Calculated properties

At the hybrid DFT (HSE06) level, B5N3PAs [Imm2] (+1.5% (100) biaxial strain) shows a computed band gap of 1.27 eV.

At the SevenNet-l3i5 (machine-learned potential) level, Y2O3 (yttrium oxide) [Pbcn] (at 10 GPa) shows a volume per atom of 13.6 A^3/atom. In the lab, Y2O3 (Ia-3) at ambient pressure shows a volume of 14.91 Å³/atom (diffraction).

According to AM05, η-AuSn4 [Ccce] (+1.6% (001) biaxial strain) has a volume per atom of 25.2 A^3/atom. When unstrained AuSn4 (Aea2) is measured, the volume is 24.84 Å³/atom (diffraction).

According to hybrid DFT (HSE06), PbCdSn2Sb4 [I-4] (+0.8% biaxial strain in the (001) plane) has a volume per atom of 38.0 A^3/atom.